Computed values

When AgInTeSe [I2$_1$2$_1$2$_1$, No. 24] is calculated with r2SCAN meta-GGA, the average bond length from Se to its 4 closest atoms is 2.658 Å.
When Zn$_2$SnSiN$_4$ [I$\bar{4}$, No. 82] (-1% biaxial strain in the (001) plane) is calculated with r2SCAN+D3(BJ), the frequency of the lowest Γ-point optical mode (negative values denote imaginary frequencies) is 161.8 cm^-1, the average high-frequency dielectric constant is 5.637 and the orientationally averaged refractive index in the long-wavelength limit is 2.374.
When chalcopyrite CuInS2 [I-42d] is calculated with r2SCAN meta-GGA, the incompressibility is 74 GPa. Experiment gives CuInS2 (I-42d) a bulk modulus of 75 GPa.
We ran DFT (PBEsol) on MgTaCu$_2$ [Fm$\bar{3}$m, No. 225] and found that its single-crystal elastic constant C44 is 94.88 GPa, its ν$_H$ is 0.304, its polycrystalline P-wave velocity is 4.899 km s⁻¹, its transverse elastic wave velocity in the polycrystal is 2.600 km s⁻¹ and its θ$_D$^el is 355.0 K.
When BaNiSn$_2$Ge [I4mm, No. 107] is calculated with HSE06 hybrid DFT, the cell volume per atom is 23.5 Å³/atom.
We ran r2SCAN meta-GGA on WRuSiGe$_3$ [Cm, No. 8] and found that its heat of formation is 0.05 eV/atom.
We ran r2SCAN+rVV10 on AlCo2Ni [P4/mmm] and found that its calculated band gap E$_g$ is 0.00 eV.
We ran SevenNet-l3i5 (machine-learned potential) on Y$_4$Zr [I4/m, No. 87] and found that its heat of formation is 0.07 eV/atom.